Simulation summary

[DD-r2SCANH] KCaAs [P4/nmm]: theoretical minimum direct band gap = 2.819 eV
[rVV10] Ga7AlS8 [P3m1], -0.5% uniaxial strain along [11-20]: theoretical minimum direct band gap = 1.250 eV
[PBEsol] ordered In0.75Al0.25Sb0.25As0.75 [Pmm2], at 2 GPa (remark: doubtful: the gap is so narrow that the bands may be crossed or inverted): theoretical minimum direct band gap = 0.036 eV
[HSE06] AuGaSe2 [I-42d], on the lattice of AgGaSe2: theoretical minimum direct band gap = 0.219 eV
[DD-r2SCANH] V2O5 [P-1], -1% uniaxial strain along [100]: theoretical minimum direct band gap = 3.823 eV; vs experiment: unstrained V2O5 (Pmmn): smallest direct gap = 2.3 eV (powder, diffuse reflectance)
[HSE06] Ca3Sr3As4P2 [P-62m], on the lattice of Ba3Sr3As4P2: theoretical minimum direct band gap = 1.192 eV
[TASK] LiInTe2 [P3m1]: theoretical minimum direct band gap = 1.676 eV; vs experiment: LiInTe2 (chalcopyrite, I-42d): band gap = 1.46 eV
[PBEsol] MgZnO2 [I41/amd]: theoretical minimum direct band gap = 3.148 eV; vs experiment: MgZnO2 (alloy, P63mc): band gap = 4.5 eV (film)
[DD-r2SCANH] Rb2CuAgZn2Se4 [C2/m], -0.8% uniaxial strain along [100]: theoretical minimum direct band gap = 3.380 eV
[HSE06+D3(BJ)] ordered Al0.5Ga0.5Se [Cm]: theoretical minimum direct band gap = 2.386 eV, reciprocal of the direction-averaged inverse hole effective mass = 0.774 m_0, Voigt–Reuss–Hill shear modulus = 19.00 GPa, isotropic Young's modulus in the Voigt–Reuss–Hill (VRH) scheme = 47.73 GPa, Poisson's ratio from the Hill-averaged bulk and shear moduli = 0.256
[PBEsol] CsRb2Ir3O6 [Cm]: theoretical minimum direct band gap = 1.768 eV
[TASK] wurtzite AlAs [P63mc], -1.2% uniaxial strain along [0001]: theoretical minimum direct band gap = 3.103 eV; vs experiment: unstrained AlAs (zincblende, F-43m): smallest direct gap = 3.14 eV (300 K, transmission)
[HISS] chalcopyrite AgTlSe2 [I-42d]: theoretical minimum direct band gap = 0.300 eV
[PBEsol] CsC2O2 [C2/m]: theoretical minimum direct band gap = 2.732 eV
[optB88-vdW] ScSnSbTe4 [R3m], -2% uniaxial strain along [0001]: theoretical minimum direct band gap = 0.460 eV
[r2SCAN+D3(BJ)] CaZnAsCl [R-3m]: theoretical minimum direct band gap = 1.358 eV